Computed values

Calculations on a freestanding sheet of SnPt$_{2}$O$_{6}$ (No. 12) (layer count 2) with r²SCAN+D3(BJ) yield a cleavage energy E$_{cl}$ of 0.48 J m-2.
With DFT (LDA), we obtain for a substitutional phosphorus impurity at the selenium site (3-fold site) in a sheet of PtTa$_{2}$S$_{2}$Se$_{4}$ (with 25% phosphorus) (remark: doubtful) a workfunction of 5.73 eV.
With DFT (LDA), we obtain for a substitutional magnesium impurity at the lithium site in K$_{5}$LiSb$_{2}$ (No. 166) (1/4 substitution) (remark: doubtful) a total spin moment per cell of 0.000 μB and a largest local magnetic moment (spin contribution) of 0.000 μB.
With DFT-PBEsol, we obtain for a substitutional tantalum impurity at the hafnium site in HfVMn$_{4}$ (No. 216) (1/4 substitution) a unit-cell parameter a of 6.673 Å, an average bond length at the dopant site (16 nearest neighbors) of 2.776 Å and an atomic volume change ΔΩ/Ω$_{0}$ of -1.114 %.
Calculations on a substitutional zirconium impurity at the hafnium site (15-fold site) in Hf$_{3}$Se (No. 63) (1/18 substitution) with optB88-vdW (remark: doubtful: it includes the strain energy of another functional's geometry) yield a substitutional energy of -0.22 eV.
Calculations on B2 ScZn with DFT-PBEsol yield a heat of formation of -0.38 eV atom⁻¹. In experiments on it, the formation enthalpy is -83 kJ/mol (298 K, high-temperature direct synthesis calorimetry).
With PBEsol+DMFT, we obtain for NbCo (No. 51) a computed band-gap energy of 0.00 eV.
With DFT-PBEsol, we obtain for BaPtGa$_{3}$ (No. 107) an electronic density of states near the Fermi level (within about 0.2 eV) of 0.493 states/eV per atom, a G$_{H}$ of 31.59 GPa, a Young's modulus (Voigt–Reuss–Hill average) of 82.79 GPa, an elastic tensor component C$_{11}$ of 111.4 GPa, an elastic tensor component C$_{12}$ of 38.88 GPa and an elastic tensor component C$_{13}$ of 60.44 GPa.
Calculations on LaCoPdSb$_{2}$ (No. 129) with DFT-PBEsol yield an elastic tensor component C$_{33}$ of 177.2 GPa, an elastic tensor component C$_{44}$ of 42.29 GPa, a ν (Hill average) of 0.330, an isotropic aggregate V$_{P}$ of 4.434 km/s, a transverse acoustic velocity v$_{T}$ in polycrystalline form of 2.232 km/s and a Debye temperature from elastic wave velocities of 272.6 K.
With TM, we obtain for a neutral bismuth-on-silver antisite (4-fold site) in Ba$_{2}$YAg$_{3}$Bi$_{4}$ (No. 115) (30 atoms per supercell) an electronic density of states near the Fermi level (within about 0.4 eV) of 0.345 states/eV per atom.
Calculations on Co$_{4}$Cu (No. 166) with DFT-PBEsol yield an elastic tensor component C$_{13}$ of 113.9 GPa, an elastic tensor component C$_{33}$ of 415.5 GPa, an elastic tensor component C$_{44}$ of 85.23 GPa, a largest local magnetic moment (spin contribution) of 1.645 μB, a ν (Hill average) of 0.299 and an isotropic aggregate V$_{P}$ of 6.204 km/s.
With hybrid DFT (HSE06), we obtain for Ta$_{3}$Mo$_{3}$CN$_{5}$ (No. 3) a V/N of 10.3 Å³/atom.
With DFT-PBEsol, we obtain for the NiPt (11$\bar{2}$0) surface (No. 156) (4.0 Å slab) a workfunction of 5.02 eV.
With HSE12s, we obtain for Ba substituting for Sr (site 2 of 2) in Sr3ScTa2O9 (P-3m1) (1 in 6) an electronic density of states near the Fermi level (within about 0.4 eV) of 0.178 states/eV per atom.
With DFT (r2SCAN), we obtain for a neutral Al-on-Sb antisite (site 3 of 3) in Ga6AlAsSb6 (Imm2) (28-atom cell) a computed maximum gap around the Fermi energy of 0.249 eV and a computed energy of the lowest unoccupied state relative to the highest occupied state of 0.000 eV.
Calculations on a substitutional silicon impurity at the phosphorus site (site 3 of 3) in Al$_{4}$NP$_{3}$ (No. 160) (1/12 substitution) with r²SCAN+rVV10 yield a substitutional energy of 2.79 eV.